At the DD-PBE0 level, the indium gallium aluminum phosphide InGa2Al3P6 [Pmm2, orthorhombic] shows a calculated energy gap of 2.0 eV.
According to DFT-HSE06, Rh4NiAu [P4/mmm] has a mean density of states in a window of roughly ±0.2 eV centred on EF of 0.961 states/eV per atom.
At the DFT-PBEsol level, Ca2Y2AgAuSe2Te4 [Amm2, orthorhombic] shows an atomic volume of 26 A^3/atom.
According to DFT-r2SCAN, SiS2 [Fdd2, orthorhombic] has an atomic volume of 26 A^3/atom. Measurements on SiS2 (I-42d) find a volume of 21.34 Å³/atom (diffraction).